Simulation summary

We ran r2SCAN+D3(BJ)+SOC on Mo2TaNbAs6 (Cm, no. 8) and found that its calculated E_gap is 0.00 eV. We ran r2SCAN meta-GGA on Ag2O3 (Fdd2, no. 43) ((100) in-plane biaxial strain of +2%, no out-of-plane cell relaxation) and found that its electron band mass is 0.88 mₑ. When C10H2F4O2Se (P-1, no. 2) is calculated with r2SCAN+D3(BJ) (remark: doubtful), the hole eff. mass (directional harmonic avg.) is 7.229 mₑ. When ZrSn2PtS8 (P3m1) is calculated with rev-vdW-DF2, the cell volume per atom is 21.7 Å³/atom. When La6SbPO6 (Cm, no. 8) is calculated with DFT (PBEsol), the cell volume per atom is 20.8 Å³/atom. When Hf3Se4Te2 (C2/m, no. 12) (1.5 GPa) is calculated with vdW-DF-cx, the density of states within about 0.2 eV of the Fermi energy is 0.117 states/eV per atom. We ran DFT-LDA on UAu2 (Cmmm, no. 65) (under biaxial strain of +1% in the (001) plane) (remark: doubtful: the result may have an error that comes from the set-up or the analysis) and found that its maximum local spin moment is 2.048 μ_B. In the lab, unstrained UAu2 (P6/mmm) shows an ordered moment of 1 μB (for U, 2 K, magnetometry and neutron diffraction). When PtSi4 (Ccce, no. 68) (5 GPa) is calculated with v2-sregTM, the density of states within about 0.2 eV of the Fermi energy is 0.105 states/eV per atom. We ran PET-OMat-S (machine-learned potential) on LaZnNb2O7Cl (P4/mmm, no. 123) and found that its bulk modulus K is 136 GPa. We ran LC-ωPBE on KRhGeS4 (Imma, no. 74) (cell parameters taken from AgRhGeS4) and found that its onset energy of strong light absorption (abs. coeff. 10/μm) is 7.437 eV, its spectral reflectance at 589 nm is 14.51 %, its real refractive index (589 nm) is 2.231, its 589 nm extinction coefficient is 0.000, its real refractive index (193 nm) is 2.685 and its 193 nm extinction coefficient is 0.000. When Ni3Cd (Pmm2, no. 25) (cell parameters taken from Ni3Ag) is calculated with DFT-LDA, the net spin moment is 0.12 Bohr magnetons per atom. We ran AM05 on NbAu (P4/mmm, no. 123) and found that its calculated E_gap is 0.00 eV. We ran PET-OMat-S (machine-learned potential) on FeRhPd2 (P4/mmm) and found that its C44 is 105.6 GPa, its Poisson's ratio ν_H in the Hill approximation is 0.281, its longitudinal acoustic velocity (polycrystalline average) is 4.764 km s⁻¹, its speed of sound (shear waves, polycrystal) is 2.629 km s⁻¹ and its Debye temperature from elastic wave velocities is 359.1 K. When Ba2Mo2NO5 (P4/mmm, no. 123) is calculated with MACE-MPA-0 (machine-learned potential), the G_H is 56.26 GPa, the VRH-averaged elastic modulus E is 147.2 GPa, the C11 is 180.0 GPa, the C12 is 107.4 GPa, the C13 is 87.85 GPa and the C33 is 226.1 GPa. We ran DFT-LDA on wurtzite AlP (under biaxial strain of -1.5% in the (0001) plane) and found that its hole eff. mass (directional harmonic avg.) is 0.438 mₑ, its strain energy E_s is 5.891 meV per atom and its mean biaxial stress (tension positive) is -3.092 GPa. We ran DFT (PBEsol) on AgLi2IrH6 (P-3m1) and found that its lowest zone-center optical phonon frequency (negative if imaginary) is -197.2 1/cm, its mean clamped-ion dielectric constant is 4.228, its static refractive index n(0) averaged over directions is 2.056 and its extraordinary minus ordinary refractive index is 0.242.